First-principles data

1. HfTiGe2O8 in I-4, -1.6% biaxial strain in the (001) plane: rSCAN computed lowest direct bandgap 3.151 eV
2. orthorhombic-I zirconia, biaxial ε$_{∥}$ = -0.8%, (001) plane: TPSS computed lowest direct bandgap 4.022 eV [measured: unstrained ZrO2 (monoclinic, P21/c): smallest direct gap = 5.3 eV (electron energy loss spectroscopy)]